DFT (r2SCAN) predicts that a film, in (110) orientation, of TiO2 (film thickness ~10 Å) has a theoretical energy gap of 1.76 eV. DFT-PBE predicts that Sn3Ge2Si (space group P3m1) has a theoretical energy gap of 0.00 eV. DFT-PBEsol predicts that a film, in (0001) orientation, of Al2O3 (film thickness ~11 Å) has a theoretical energy gap of 4.88 eV. hybrid DFT (HSE06) predicts that tetragonal ordered Ge0.5Si0.5O2 (space group I41md) has a theoretical energy gap of 5.09 eV. HSE06@PBE gives rhombohedral Sb2SeTe2 (space group R3m) a theoretical energy gap of 0.23 eV. Experiment gives Sb2SeTe2 (R-3m) a band gap of 0.34 eV (296 K, optical transmission). DFT (LDA) predicts that the (010) surface of orthorhombic LiZrNbCu (space group Pmm2) (10.9 Å thick film) has a theoretical energy gap of 0.00 eV. HSE06@PBE gives the (010) surface of orthorhombic BiF3 (space group Pnma) (7.2 Å thick film) a theoretical energy gap of 5.89 eV. HSE06@PBE predicts that the (001) surface of monoclinic YNbO4 (space group P2/c) (8.0 Å thick film) has a theoretical energy gap of 5.60 eV. Experimentally, bulk YNbO4 (monoclinic fergusonite, C2/c) has a band gap of 4.56 eV (powder, 300 K, diffuse reflectance). DFT-PBEsol gives the (100) surface of orthorhombic Nb3V (space group Pmma) (6.4 Å thick film) a theoretical energy gap of 0.00 eV. DFT (LDA) gives a film, in (10-10) orientation, of ZnO (film thickness ~11 Å) a theoretical energy gap of 0.88 eV. DFT (r2SCAN) predicts that cubic SrSnO3 (space group Pm-3m) has a theoretical energy gap of 2.27 eV. As measured, SrSnO3 (orthorhombic perovskite, Pnma) has a band gap of 4.27 eV (indirect). DFT-PBEsol predicts that the (100) surface of Hf3Ge2 (space group P4/mbm) (3.6 Å film) has a theoretical energy gap of 0.00 eV. Experiment gives bulk Hf3Ge2 (P4/mbm) a band gap of 0 eV (metallic, no gap). vdW-DF2 gives the (110) surface of chalcopyrite AgGaSe2 (4.2 Å thick film) a theoretical energy gap of 2.19 eV. Experimentally, bulk AgGaSe2 (chalcopyrite, I-42d) has a band gap of 1.8 eV (298 K). rev-vdW-DF2 predicts that HfSn2SSe5 (space group Cm) has a theoretical energy gap of 0.00 eV. MS2 predicts that the (11-20) surface of hexagonal NbS (space group P-6m2) (6.5 Å thick film) has a theoretical energy gap of 0.00 eV. GLLB-SC gives monoclinic ZnWO4 (space group P2/c) a theoretical energy gap of 4.71 eV. rev-vdW-DF2 gives the (001) surface of rock salt BaO (space group Fm-3m) (14.0 Å thick film) a theoretical energy gap of 1.88 eV. Experiment gives bulk BaO (Fm-3m) a band gap of 3.8 eV. HSE03 gives InBiGaAlSb4 (space group I-4) a theoretical energy gap of 0.00 eV. r2SCAN+SOC gives an isolated sheet of tetragonal CuSnO2 (space group P4mm) (1L) a theoretical energy gap of 0.00 eV. DFT-PBEsol gives the (100) surface of orthorhombic ZnSiN2 (space group Pna21) (10.5 Å thick film) a theoretical energy gap of 2.05 eV. HSE06@PBE gives a film, in (001) orientation, of SiO2 (thickness ≈ 7 Å, Se substituted for the outermost O) a theoretical energy gap of 3.54 eV. B3LYP gives vacancy-ordered double perovskite Cs2SnCl6 a theoretical energy gap of 4.19 eV. As measured, it has a band gap of 3.9 eV (vacancy-ordered double perovskite). hybrid DFT (HSE06) predicts that a film, in (001) orientation, of RbF (thickness ≈ 11 Å, K substituted for the outermost Rb) has a theoretical energy gap of 6.79 eV. RPBE predicts that Zr2GeSiO8 (space group I-4) has a theoretical energy gap of 4.10 eV. mBJ predicts that zinc-blende ZnSe (space group F-43m) has a theoretical energy gap of 2.85 eV. Measurements on ZnSe (F-43m) find a band gap of 2.67 eV (cubic, 300 K). hybrid DFT (HSE06) gives rhombohedral Al4C3 a theoretical energy gap of 2.19 eV. When it is measured, the band gap is 2.3 eV (single crystal, optical absorption). PBE0 predicts that Ga6AsP3N2 (space group P1) has a theoretical energy gap of 3.03 eV. DFT-PBEsol gives monoclinic HfZrVTiO8 (space group Pm) (remark: doubtful: the gap is so narrow that the bands may be crossed or inverted) a theoretical energy gap of 0.11 eV. PBE+D3(BJ) gives monoclinic Ta4MoS10 (space group Cm) a theoretical energy gap of 0.00 eV. hybrid DFT (HSE06) predicts that the (001) surface of rock salt PbSe (6.2 Å thick film) has a theoretical energy gap of 1.95 eV. Experiment gives bulk PbSe (Fm-3m) a band gap of 0.26 eV (295 K, optical absorption edge). r2SCAN+rVV10 predicts that the (110) surface of cubic AlN (space group F-43m) (9.3 Å thick film) has a theoretical energy gap of 3.10 eV. In the lab, bulk AlN (zincblende, F-43m) shows a band gap of 5.34 eV. PBEsol+D3(BJ) gives chalcopyrite MgSiAs2 a theoretical energy gap of 1.11 eV. In experiments on it, the band gap is 1.83 eV.